First-principles data

GaAl$_{3}$P$_{2}$As$_{2}$ (Amm2), -1.6% uniaxial strain along [100]
functional: GGA-PBEsol
volume: 21 Å³ per atom

GaCuPdIr (F$\bar{4}$3m), at 2.5 GPa
functional: optPBE-vdW
volume: 14 Å³ per atom

Co3Si (Pm-3m)
functional: r²SCAN
volume: 11 Å³ per atom

GaAg$_{2}$BaGe (I4mm)
functional: MS0
volume: 23 Å³ per atom

K3RbPd2O4 (Cm)
functional: GGA-PBEsol
volume: 16 Å³ per atom

Pd$_{2}$Ti (I4/mmm), -1% uniaxial strain along [001]
functional: GGA-PBEsol
volume: 15 Å³ per atom

SnSb$_{2}$S$_{2}$Te$_{2}$ (R3m), +0.8% uniaxial strain along [1-100]
functional: DFT-LDA
volume: 27 Å³ per atom

full-Heusler AlFe$_{2}$Nb (Fm$\bar{3}$m), -1% biaxial strain in the (110) plane
functional: HSE
volume: 12 Å³ per atom

Zn$_{4}$LaMg$_{2}$ (I4/mmm)
functional: GGA-PBEsol
volume: 19 Å³ per atom

Nowotny–Juza lithium zinc phosphide, at 9 GPa
functional: DFT-LDA
volume: 13 Å³ per atom
expt.: LiZnP (F-43m) at ambient pressure: volume 16.08 Å³/atom (diffraction)

cubic Rb2KIrO6 (Fm-3m)
functional: vdW-DF-cx
volume: 17 Å³ per atom

Rh$_{2}$LaB$_{2}$C (I4/mmm)
functional: GGA-PBEsol
volume: 13 Å³ per atom

Zn$_{2}$RuLa$_{3}$ (P4/mmm), -1.6% biaxial strain in the (001) plane
functional: MACE-MPA-0 (machine-learned potential)
volume: 25 Å³ per atom

BaOBr (C2/m)
functional: r²SCAN+D3(BJ)
volume: 26 Å³ per atom

orthorhombic perovskite potassium niobate, +0.8% biaxial strain in the (010) plane
functional: MS-B86bl
volume: 14 Å³ per atom
expt.: unstrained KNbO3 (Amm2): volume 12.94 Å³/atom (diffraction)

AgIrTi$_{4}$ (P4/mmm)
functional: r²SCAN
volume: 16 Å³ per atom

Ga$_{2}$FeSi (P6$_{3}$/mmc)
functional: PET-OMat-S (machine-learned potential)
volume: 14 Å³ per atom

Sr2STe (P4/mmm)
functional: r²SCAN+rVV10
volume: 33 Å³ per atom

HfMg$_{2}$S$_{3}$O (Cm)
functional: r²SCAN
volume: 21 Å³ per atom

PbSc$_{2}$ (P6$_{3}$/mmc)
functional: MACE-MPA-0 (machine-learned potential)
volume: 24 Å³ per atom

ZnHg$_{4}$S$_{5}$ (I$\bar{4}$m2)
functional: SevenNet-0 (machine-learned potential)
volume: 26 Å³ per atom

TiNi (Pnma)
functional: optB88-vdW
volume: 14 Å³ per atom
expt.: TiNi (P21/m): volume 13.69 Å³/atom (diffraction)

Ag$_{2}$HfMg (Fm$\bar{3}$m)
functional: PET-OMAD-S (machine-learned potential)
volume: 18 Å³ per atom

SbNO (P3$_{2}$)
functional: PBEsol+D3
volume: 16 Å³ per atom

RhIr$_{2}$V (P4/mmm), -2% biaxial strain in the (110) plane
functional: GGA-PBEsol
volume: 13 Å³ per atom

Ta2NbIr (Ama2)
functional: PET-OMAD-S (machine-learned potential)
volume: 17 Å³ per atom

GaScN$_{2}$ (Cm), -2% uniaxial strain along [010]
functional: PET-OMAD-S (machine-learned potential)
volume: 12 Å³ per atom

Ba$_{3}$SrAsBiO (Imm2)
functional: r²SCAN+D3(BJ)-ATM
volume: 34 Å³ per atom

VTa$_{5}$ (P4/mmm), -3% uniaxial strain along [110]
functional: PET-OMat-S (machine-learned potential)
volume: 17 Å³ per atom

scheelite-type ScVO4 (I41/a), +1.5% biaxial strain in the (001) plane
functional: SG4
volume: 11 Å³ per atom
expt.: unstrained ScVO4 (I41/amd): volume 11.79 Å³/atom (296 K, diffraction)

LaBrI$_{2}$ (P2$_{1}$/m)
functional: r²SCAN
volume: 37 Å³ per atom

HfCu$_{2}$P$_{2}$ (P$\bar{3}$m1), at 8 GPa
functional: optB88-vdW
volume: 15 Å³ per atom